- TiMoCo<sub>4</sub> (space group P-6m2): GGA-PBE magnetic moment 0.43 μB per atom
- CsCl-type TiRu: r²SCAN volume per atom 14.5 Å3/atom [expt.: volume = 14.47 Å³/atom (diffraction)]
- Mg2VAlO5 (space group Cc): PBE+U volume per atom 10.9 Å3/atom
- sinoite (disilicon dinitride oxide), (001) biaxial strain, ε = +3%: MACE-MPA-0 (machine-learned potential) volume per atom 12.8 Å3/atom [expt.: unstrained Si2N2O (Cmc21): volume = 11.82 Å³/atom (diffraction)]
- cubic perovskite calcium hafnate, at 6 gigapascals: rVV10 (remark: doubtful) directionally averaged hole effective mass (harmonic mean) 1.281 m₀
- AgAuSn (space group I4/mmm): PET-OMat-S (machine-learned potential) volume per atom 21.0 Å3/atom
- LaCo<sub>3</sub>B<sub>4</sub>O<sub>12</sub> (space group R32), under biaxial strain of +3% in the (0001) plane, other dimensions fixed: LAK average electron effective mass 2.08 m₀
- LiBiO3 (space group R-3): vdW-DF-cx calculated smallest direct gap 1.019 eV [expt.: LiBiO3 (Pccn): optical gap = 1.8 eV (diffuse reflectance)]
- 1T-hafnium disulfide, under biaxial strain of +1.6% in the (0001) plane, other dimensions fixed: HSE06@PBE calculated electronic band gap 1.90 eV [expt.: unstrained HfS2 (1T layered, P-3m1): band gap = 2.0 eV]
- Mg<sub>2</sub>GeSiN<sub>4</sub> (space group Pc): DFT-LDA volume per atom 11.0 Å3/atom
- NbN (niobium nitride) (space group Fm-3m): DFT-LDA (remark: doubtful: it includes the strain energy of another functional's geometry) formation energy per atom -1.62 eV atom⁻¹ [expt.: NbN (ε, hexagonal, P63/mmc): formation enthalpy = -1.21 eV/atom]
- Ta<sub>3</sub>CP<sub>2</sub> (space group Amm2): r2SCAN+rVV10 (remark: doubtful: it includes the strain energy of another functional's geometry) formation energy per atom -0.31 eV atom⁻¹
- InAl<sub>2</sub>As<sub>3</sub> (space group P3m1): GGA-PBE average electron effective mass 0.07 m₀
- 4H-silicon carbide (space group P6<sub>3</sub>mc), relaxed from P63mc polymorph 2: HSE calculated electronic band gap 3.19 eV [expt.: band gap = 3.26 eV (4H, indirect)]
- ordered Mg<sub>0.5</sub>Zn<sub>0.5</sub>O (space group R-3m), (0001) biaxial strain, ε = +1.5%: GGA-PBE minimum optical phonon frequency ω<sub>min</sub> at the Γ point (imaginary modes negative) 143.0 cm-1
- WMoS<sub>2</sub>Se<sub>2</sub> (space group Pm): r2SCAN+D3(BJ) unit-cell parameter a 5.598 Å, unit cell dimension b 3.234 Å, cell length c 12.75 Å, density ρ 7.220 g/cm³, average nearest-neighbor distance 2.442 Å, cell angle beta (conventional cell) 90.02 degrees
- zinc-blende boron phosphide (space group F-43m): WC directionally averaged hole effective mass (harmonic mean) 0.279 m₀
- InBN<sub>2</sub> (space group P3m1): rev-vdW-DF2 volume per atom 10.0 Å3/atom
- Fe4B3C3O15 (space group R3): PBE+U formation energy per atom -2.03 eV atom⁻¹
- Hg2SeTe (space group R3m), on the lattice of Cd2SeTe: AM05 minimum optical phonon frequency ω<sub>min</sub> at the Γ point (imaginary modes negative) 21.86 cm-1
- Ge<sub>2</sub>SiN<sub>4</sub> (space group I-42d), (100) biaxial strain, ε = -0.75%: r²SCAN volume per atom 10.6 Å3/atom
- ordered Si<sub>0.5</sub>Ge<sub>0.5</sub> (space group P6<sub>3</sub>/mmc): DFT-LDA (remark: doubtful) electronic DOS in a window of about ±0.2 eV centered on the Fermi energy 0.359 states/eV per atom
- Ag5F3I2 (space group Immm): PBE+D3(BJ) maximum distance from F to its first-shell neighbors 2.705 Å
- HfZr3O8 (space group C2/m), -1.5% uniaxial strain along [010]: GGA-PBEsol calculated electronic band gap 3.57 eV